Formula; Symmetry; System; lab value; Method; Remark; Result
Cr4AlInB4; C2/m; -; -; PBEsol; -; bulk modulus 220 GPa
LuScTi2O7; C2; -; -; TASK; doubtful; mean electron mass 4.02 m_e
L10 NbIr; -; -0.8% biaxial strain parallel to (110); unstrained NbIr (P4/mmm): volume = 15.67 Å³/atom (diffraction); r²SCAN; -; volume 15.8 Å³/atom
Rh4CuAl5; P4/mmm; -; -; PBEsol; -; "density of states within about 0.2 eV of the Fermi level 0.240 states/eV per atom; shear modulus (Hill average) 103.1 GPa; Young's modulus (Hill average) 262.5 GPa; elastic constant C11 320.8 GPa; elastic constant C12 127.8 GPa; elastic constant C13 138.6 GPa"
LaAgMo2O8; I-4; at 5 GPa; -; PBEsol; -; "lowest optical phonon at the zone centre (negative if imaginary) 73.66 cm⁻¹; mean electronic relative permittivity 5.438; long-wavelength refractive index (mean over directions) 2.332; birefringence (extraordinary less ordinary index) -0.051"
Ga2B2N3Sb; R3m; -; -; r²SCAN; -; density of states within about 0.2 eV of the Fermi level 0.146 states/eV per atom
ZrTi3Ag2Cu2; I4mm; -; -; BEEF-vdW; -; energy of formation -0.04 eV/atom
RaSrBr4; R-3m; +1% biaxial strain parallel to (0001); -; PBEsol; -; "lowest optical phonon at the zone centre (negative if imaginary) 41.34 cm⁻¹; mean electronic relative permittivity 3.373; long-wavelength refractive index (mean over directions) 1.837; birefringence (extraordinary less ordinary index) -0.003"